First-principles data

Fe₅Pt₂Pd₂Ni (No. 99) | EAM (force field) | bulk modulus K 180 GPa
Sb₄SeTe₅ (No. 160) | HSE06+D3(BJ) | theoretical largest energy gap near the Fermi level 0.463 eV | theoretical energy gap between occupied and unoccupied states 0.463 eV
SrRhPF (No. 129), Ir dopant on a Rh site (IrRh), 1 out of 8 | r²SCAN | a-axis length 4.035 Å | lattice parameter c 8.606 Å | mean dopant-site bond length (CN = 4) 2.348 Å | volumetric strain based on volume per atom -0.148 %
InAl₂BP₄ (No. 160) | GW (G0W0@r2SCAN) | theoretical largest energy gap near the Fermi level 0.936 eV | theoretical energy gap between occupied and unoccupied states 0.936 eV
Sc₂RuGeSi (No. 12) | r²SCAN | formation energy from the elements -1.0 eV per atom
In₄TeSe₂S (No. 6) | PET-OMAD-S+D3(BJ) (machine-learned potential) | atomic volume 28 Å3/atom
Zn₃NiO₄ (No. 65) | GGA-PBEsol (remark: not the ground state) | atomic volume 9 Å3/atom
In₅Al₂SiSb₆ (No. 1), large pair separation | SCAN+rVV10 (remark: doubtful: it includes the strain energy of another functional's geometry) | pair association energy (negative favors association) 0.099 eV
Ba₂CaWO₆ (barium calcium tungstate) (No. 12), (010) slab, film thickness 5.9 Å | r²SCAN | mean NN distance 2.105 Å | separation of the film's two opposite outermost atomic planes 5.083 Å | shortest nearest-neighbor distance 1.812 Å
Zr₇TaC₄N₄ (No. 6), Hf dopant on a Zr site (HfZr) (site 5 of 7), doped with 7.14% hafnium | BEEF-vdW | average DOS within approximately ±0.4 eV of the Fermi level 0.318 states/eV per atom
Cs₃RbS₂ (No. 115), O dopant on a S site (OS), 1 out of 16 | vdW-DF (remark: doubtful: it includes the strain energy of another functional's geometry) | substitutional energy 0.7 eV
Sr3HfNb2O9 (P4/mmm), neutral Sr vacancy (site 1 of 2), 30-atom cell | r2SCAN+rVV10 | average DOS within approximately ±0.4 eV of the Fermi level 0.179 states/eV per atom
LiEuO₂ (No. 62), (100) slab, film thickness 16.9 Å | HSE | magnetization M 1.5 μB/atom
SrZnCl₄ (No. 88), (001) slab, film thickness 10.7 Å | SG4 | ionization energy 7.4 eV
TiWSi (No. 62), (100) slab, film thickness 10.0 Å | GGA-PBEsol | average DOS within approximately ±0.2 eV of the Fermi level 0.719 states/eV per atom
ZrMo₂ReS₈ (No. 25), In dopant on a Mo site (InMo) (site 2 of 2), 1 out of 4 | r2SCAN+D3(BJ) | average DOS within approximately ±0.4 eV of the Fermi level 0.399 states/eV per atom
CaPS₃, neutral P vacancy defect (VP) in a sheet, simulation box of 40 atoms | HSE (remark: doubtful) | EA 3.6 eV
In2AlAs2Sb (Cm), (010) surface, 4.3 Å film | GGA-PBEsol | γ_surf 0.5 J/m²
Rb3O4F (I4/mmm), (100) surface, 6.1 Å film | r2SCAN+D3(BJ) | work function Φ 3.8 eV
WSSe (No. 187), Bi dopant on a Se site (BiSe), doped with 12.5% bismuth | r2SCAN+D3(BJ) (remark: doubtful: the moment doesn't fit the electron count, so bands are partly filled on this k-mesh) | theoretical largest energy gap near the Fermi level 0.302 eV | theoretical energy gap between occupied and unoccupied states 0.000 eV [experimental value: WSSe (P3m1): optical gap 1.89 eV (film, 1 layer, 4 K, reflectance contrast and photoluminescence)]
Al₂AsSb (No. 38), (010) slab, film thickness 8.1 Å | HSE | work function Φ 4.7 eV
Zr₄CO (No. 30), neutral Zr vacancy defect (VZr) (next to 2 C and 1 O), simulation box of 24 atoms | AM05 | average DOS within approximately ±0.4 eV of the Fermi level 0.743 states/eV per atom
Ag₁₅In₄Sn (No. 123), neutral In vacancy defect (VIn) (site 1 of 2), 40-atom supercell, referenced to the pure elements | r2SCAN+rVV10 | formation energy E_f 1.0 eV
FeAl₆ (No. 63), Ga dopant on an Al site (GaAl) (site 2 of 3), 1 out of 24 | r²SCAN | a-axis length 7.378 Å | unit-cell parameter b 6.398 Å | lattice parameter c 8.702 Å | mean dopant-site bond length (CN = 11) 2.737 Å | volumetric strain based on volume per atom 0.023 %